Calculated properties

At the rev-vdW-DF2 level, WSeS [C2/m] shows a calculated band gap of 0.80 eV. In experiments on WSeS (P3m1), the optical gap is 1.84 eV (film, 1 layer, photoluminescence band centre).